Tl3InCl6 (P-1) by HSEsol → volume 29.0 Å³ per atom
HoAu<sub>4</sub> (Pmm2) by DFT-PBE → volume 19.5 Å³ per atom; vs experiment: HoAu4 (I4/m): volume 18.48 Å³/atom (diffraction)
BaSr<sub>2</sub>Hf<sub>2</sub>O<sub>7</sub> (I4/mmm) by r2SCANh → calculated minimum direct band gap 5.19 eV, calculated fundamental gap including spin–orbit effects 5.01 eV, crystallographic density D<sub>x</sub> 7.25 g/cm^3, energy relative to competing phases 13 meV per atom
AgRhS<sub>2</sub> (R-3m) by DFT-PBE → magnetization M 0.00 μB per atom
Y4Ir3 (I-43d) by DFT (r2SCAN) → crystallographic density D<sub>x</sub> 9.86 g/cm^3, cohesive energy (E<sub>coh</sub>) 6.18 eV/atom, total DOS at the Fermi energy 0.47 per eV per atom
Ti<sub>3</sub>ZnGa<sub>3</sub>Al<sub>3</sub> (Amm2) by DFT (r2SCAN) → modulus of rigidity 79 GPa, E 194 GPa
Cs<sub>2</sub>PtH<sub>2</sub> (I4/mmm) by r2SCAN+rVV10 → magnetization M 0.00 μB per atom
Tm4AuN3 (Cmcm) by DFT (r2SCAN) (remark: 4f moments left out; the magnetic order is undecided) → magnetization M 0.04 μB per atom
TiMn<sub>5</sub>Cu<sub>3</sub>Sn (Cm) by r2SCAN+rVV10 → magnetization M 0.00 μB per atom
LaSb<sub>3</sub>Se<sub>6</sub> (Pmc2<sub>1</sub>) by r2SCAN+D4 → volume 28.1 Å³ per atom
AuBeAl (F-43m) by DFT (r2SCAN) → volume 16.1 Å³ per atom
Ti<sub>3</sub>F<sub>11</sub> (C2) by r2SCAN+U → crystallographic density D<sub>x</sub> 2.29 g/cm^3, energy relative to competing phases 90 meV per atom
CaPdTe (Pnma) by DFT-PBE → ΔH<sub>f</sub> -1.05 eV/atom
LaCo3H (R3m) by DFT (r2SCAN) → volume 15.0 Å³ per atom
Ba<sub>2</sub>NiWO<sub>6</sub> (Fm-3m) by PBEsol+DMFT at 600 K, paramagnetic → maximum instantaneous local moment along a single axis (DMFT) 1.92 μB, largest long-lived local moment of the paramagnet along a single axis from dynamical mean-field theory 1.9 μB, DMFT band gap in the paramagnetic phase 3.0 eV; vs experiment: band gap 3.2 eV (powder, UV-visible diffuse reflectance)
Cs2AgFeCl6 (Fm-3m) by hybrid DFT (HSE06) → magnetization M 0.00 μB per atom